Calculated properties

| formula | symmetry | system | functional | remark | result | experiment |
|---|---|---|---|---|---|---|
| Cu3PTe4 | I-42m | -2% biaxial strain in the (100) plane | WC | - | density of states within about 0.2 eV of the Fermi level 0.234 states/eV per atom | - |
| monoclinic AgBiCl4 | C2/m | - | optB88-vdW | doubtful | hole mass (harmonic mean over directions) 1.906 m_e | - |
| rocksalt NaBr | - | ε_[001] = +1%, uniaxial | SevenNet-0 (machine-learned potential) | without LO-TO splitting | top optical phonon 122 cm-1 | NaBr (Fm-3m): highest zone-centre phonon = 135 cm⁻¹ (film, far-infrared transmission) |
| orthorhombic GeSiO4 | Cmmm | - | GGA-PBEsol | - | longest distance from O to its first shell of neighbours 1.925 Å | - |
| As4SeS | P-3m1 | - | optB88-vdW | - | density of states within about 0.4 eV of the Fermi level 0.403 states/eV per atom | - |
| orthorhombic Ti2SiGeO8 | Imm2 | - | GGA-PBEsol | - | mean electron mass 1.17 m_e | - |
| orthorhombic YTiFe2Co2 | Imm2 | - | GGA-PBE | doubtful | volume 14.3 Å³/atom | - |
| monoclinic FePS3 | C2/m | under biaxial strain of -1.2% in the (001) plane | rev-vdW-DF2 | not the ground state | net moment 0.00 μB/atom | - |
| trigonal Ge2Si | P3m1 | - | LDA | - | volume 21.6 Å³/atom | - |
| Cr3Si-type Nb3Si | - | lattice fixed to that of Nb3Ge | GGA-PBE | - | mean distance to the nearest neighbour 2.656 Å; mean distance from the Si site to its 12 nearest neighbours 2.885 Å | - |
| rhombohedral Y2TeO6 | R-3 | - | GGA-PBEsol | doubtful | hole mass (harmonic mean over directions) 5.284 m_e | - |
| orthorhombic TiO2 | Pnma | - | GGA-PBEsol | - | calculated band gap 3.13 eV | TiO2 (phase not stated): band gap = 3.0 eV (bulk) |